First-principles data

As measured, PbO (P4/nmm) has a volume of 19.83 Å³/atom (295 K, diffraction). Within rev-vdW-DF2, α-lead monoxide is found to have a mean atomic volume of 20 A^3/atom.